DFT results

r²SCAN run on S6ScTa3 (space group P6322, no. 182) finished: B_0 = 100 GPa
r²SCAN+rVV10 run on Zr2Te3Cl4 (space group Cm) finished: E_exf = 16.8 meV Å⁻²
r²SCAN run on Mn2Pt3Sb3Ta (space group Imm2, no. 44) finished: total magnetic moment per atom = 0.00 μB per atom
GGA-PBE run on Cu2Os2Ti3 (space group I4/mmm, no. 139) finished: ρ = 10.87 g/cm^3, cohesion energy = 6.14 eV/atom, electronic density of states at the Fermi level N(E_F) = 0.47 per eV per atom
r²SCAN+rVV10 run on Cs2F4Pd (space group P42/mnm, no. 136) finished: total magnetic moment per atom = 0.00 μB per atom
r²SCAN run on O4OsRb4 (space group C2/m, no. 12) finished: total magnetic moment per atom = 0.00 μB per atom
r²SCAN+rVV10 run on Cs4Au6S5 (space group P31m) finished: volume per atom = 31.5 Å³ per atom [observed: volume = 32.04 Å³/atom (diffraction)]
GGA-PBE run on InIr2Nb2Sb (space group I-42d, no. 122) finished: enthalpy of formation = -0.44 eV/atom
PBE+U linear response, mean field run on Cl3CoRb (space group P4/mmm, no. 123), transition: Néel finished: T_N^MFA (linear response) = 308 K
a learned potential, which relaxed it where DFT didn't run on BaC2N2 (space group P42/nmc, no. 137) finished: MLIP equilibrium volume V_0 = 21.11 Å³ per atom, formation energy ΔE_f predicted by a machine-learned interatomic potential (MLIP) for its own relaxed structure = -0.447 eV/atom, energy above the convex hull after relaxation with a machine-learned potential alone = 248 meV/atom
GGA-PBE run on Fe2Sc3Si3 (space group Cmcm, no. 63) finished: total magnetic moment per atom = 0.00 μB per atom
r²SCANh run on Ta2WO8 (space group Pmma) finished: volume per atom = 12.9 Å³ per atom
HSE run on Ag3K3Sb2 (space group R-3m, no. 166) finished: volume per atom = 32.1 Å³ per atom
PBEsol against the same mixture run on CdPbSe4Tl2 (space group C2, no. 5), compare: mixture finished: E(compound) − E(competing-phase mixture) in PBEsol = 58 meV/atom
r²SCAN+rVV10 run on Bi2HgRa2 (space group Cmc21, no. 36) finished: volume per atom = 42.0 Å³ per atom
r²SCAN run on ClMoO4Tm (space group C2/m, no. 12) (remark: 4f moments left out) finished: total magnetic moment per atom = 0.00 μB per atom